DFT results

[r2SCAN meta-GGA] OsZn (P-6m2, #187): formation enthalpy = 0.22 eV per atom
[r2SCAN meta-GGA] BaHgPb (P6_3/mmc, #194): formation enthalpy = -0.64 eV per atom
[r2SCAN meta-GGA] Ge6HfMn6 (P6/mmm, #191): ρ = 8.59 g/cm3, decomposition energy ΔEd (compound minus competing phases) = 6 meV atom⁻¹, E_coh = 4.03 eV per atom, DOS at the Fermi level = 0.25 per eV per atom
[r2SCAN meta-GGA] Co2Fe4Mn (R-3m, #166): cell volume per atom = 11.7 Å³ per atom
[r2SCAN meta-GGA] Hf2Ni2Os3Ti3 (Pmma, #51): ρ = 12.99 g/cm3, decomposition energy ΔEd (compound minus competing phases) = 21 meV atom⁻¹, E_coh = 6.71 eV per atom, DOS at the Fermi level = 0.33 per eV per atom
[GGA-PBE] full-Heusler Fe2NbGa (Fm-3m): cell volume per atom = 12.9 Å³ per atom
[r2SCAN+rVV10] Hg3Se4Tl2 (C2/c, #15): cell volume per atom = 27.7 Å³ per atom; vs measured: volume 27.26 Å³/atom (293 K, diffraction)
[r2SCAN meta-GGA] Lu2MnPd2 (Cmce, #64): total magnetic moment per atom = 0.00 Bohr magnetons per atom
[GGA-PBE] F6PdZr (R-3, #148): total magnetic moment per atom = 0.00 Bohr magnetons per atom
[r2SCAN+U] Co2F15Sc3 (Pmm2, #25): highest magnetic moment on any atom = 3.14 μ_B, saturation magnetization = 0.00 T, energy of the lowest non-ferromagnetic order relative to the ferromagnetic state = -99 meV per magnetic atom
[r2SCAN meta-GGA] BaO3Re (Pm-3m, #221): theoretical energy gap = 1.38 eV
[GGA-PBE] F3TlZn (Pm-3m, #221): formation enthalpy = -2.09 eV per atom